Computed values

compound, symmetry, system, functional, remark, result, measured
orthorhombic Nb4B3C2, "Cmcm, no. 63", c < a < b setting, DFT (r2SCAN), -, lattice constant a 3.241 Å; lattice constant b 37.619 Å; lattice constant c 3.141 Å, "a = 3.229, b = 37.544, c = 3.133 Å (diffraction, on the paper's own axes)"
"vacancy-compensated Cr-doped ZrO2 (monoclinic, P21/c) with 18.8% Cr on cation sites and 4.69% vacancies on O sites", -, "unstressed, disorder represented by a single Zr26Cr6O61 quasirandom cell", DFT (r2SCAN), not checked against measurements, mean optical permittivity 4.97, -
HfF(NH2) → HfF + NH2 (gas phase), -, -, r2SCAN-D4//ωB97X-D3(BJ), not checked against measurements; the spin-orbit correction may lower a closed shell slightly too much, bond dissociation energy at 0 K 4.38 eV, -
substitutional fluorine impurity (F_O) in an amorphous oxide of In and Zn in the atomic ratio 1:1, -, "fourfold oxygen site, bonds before substitution 1.97, 1.98 and 2.02 Å to Zn and 2.21 Å to In, εF at the CBM, ½F2 and ½O2 as references", hybrid DFT (HSE06), a learned potential made the glass; not checked against measurements; one site in one model, formation energy (charge +1) -1.59 eV, -